Task: estimate the HSE06 result for LiAlSe2 (I-42d).
Answer: calculated electronic band gap 4.0 eV
As measured, LiAlSe2 (Pna21) has a band gap of 3.6 eV (powder, optical band gap).

Task: estimate the PBEsol result for YLaSe4 (C2/m, monoclinic).
Answer: volume per atom 27 Å^3/atom

Task: estimate the bond-order (force field) result for wurtzite CdSe (-0.75% uniaxial strain along [11-20]).
Answer: E(ε) − E(0) 0.295 meV/atom and tension-positive uniaxial stress -0.476 GPa

Task: estimate the r2SCAN+rVV10+SOC result for ordered In0.5Ga0.5BN2 (R3m, rhombohedral).
Answer: CBM effective mass 0.34 mₑ